ordered SrAg$_{2}$GaSn$_{0.5}$Si$_{0.5}$ [C2, monoclinic] | optPBE-vdW | mean atomic volume: 23 A^3/atom
V$_{3}$Nb [P4/mmm, tetragonal] | DFT-r2SCAN | mean atomic volume: 15 A^3/atom
LaFe$_{2}$C$_{2}$ [I4/mmm, tetragonal] | DFT-HSE06 | mean atomic volume: 12 A^3/atom
Mg$_{2}$ZnO$_{3}$ [P$\bar{3}$m1, trigonal] | SevenNet-0+D3(BJ) (machine-learned potential) | mean atomic volume: 10 A^3/atom
ordered Mg$_{0.2}$Hg$_{0.4}$Zn$_{0.4}$S [R3m, rhombohedral] | vdW-DF | mean atomic volume: 25 A^3/atom
MgHfRuPt [F$\bar{4}$3m, cubic] | PET-MAD-S 1.6 (machine-learned potential) | mean atomic volume: 16 A^3/atom
AgCuPS$_{4}$ [I$\bar{4}$, tetragonal] | PET-OMAD-S (machine-learned potential) | mean atomic volume: 21 A^3/atom
La3Y3In3Mg2Al [Imm2] | DFT-r2SCAN | mean atomic volume: 28 A^3/atom
Sr2AlNbO6 [Fm-3m], +1.6% uniaxial strain along [110] | r2SCAN+D3(BJ)-ATM | mean atomic volume: 12 A^3/atom
NaSe2F2 [C2/m] | DFT (LDA) | mean atomic volume: 17 A^3/atom
ZnSi [R-3m] | DFT-r2SCAN | mean atomic volume: 15 A^3/atom
Y$_{2}$Ni$_{2}$Te [P$\bar{6}$m2, hexagonal], -2% (0001) biaxial strain | SevenNet-0 (machine-learned potential) | mean atomic volume: 22 A^3/atom
YAlO$_{3}$ (yttrium orthoaluminate) [P3m1, trigonal], -1% (0001) biaxial strain | GAM | mean atomic volume: 13 A^3/atom; vs measured: unstrained YAlO3 (P63/mmc): volume = 12.34 Å³/atom (diffraction)
Sc$_{4}$Au$_{3}$In [R$\bar{3}$m, rhombohedral], at 4.5 GPa | r2SCAN+SOC | mean atomic volume: 19 A^3/atom
VNb3C2N2 [P4/mmm] | DFT-PBEsol | mean atomic volume: 10 A^3/atom
NaAgLiRhH$_{6}$ [P3m1, trigonal] | OFR2 | mean atomic volume: 11 A^3/atom
Rb$_{3}$P (rubidium phosphide) [P6$_{3}$/mmc, hexagonal] | BLYP | mean atomic volume: 44 A^3/atom
SiSe$_{2}$ (silicon diselenide) [I$\bar{4}$2d, tetragonal] | DFT-PBEsol | mean atomic volume: 25 A^3/atom; vs measured: SiSe2 (Ibam): volume = 28.25 Å³/atom (diffraction)
HPbSeCl [C2/m], -1.5% biaxial strain in the (001) plane | r2SCAN+rVV10 | mean atomic volume: 25 A^3/atom
D019 WIr$_{3}$ | mBEEF | mean atomic volume: 14 A^3/atom; vs measured: volume = 14.35 Å³/atom (diffraction)
TaMoB$_{2}$ [Amm2, orthorhombic] | OFR2 | mean atomic volume: 11 A^3/atom
Mg$_{2}$ScPd$_{2}$ [C2/m, monoclinic] | DFT-HSE06 | mean atomic volume: 18 A^3/atom
La$_{2}$MgZnN [P4/mmm, tetragonal], at 1.5 GPa | DFT-r2SCAN | mean atomic volume: 22 A^3/atom
Ba3Sc4O9 [R-3] | DFT-PBEsol | mean atomic volume: 14 A^3/atom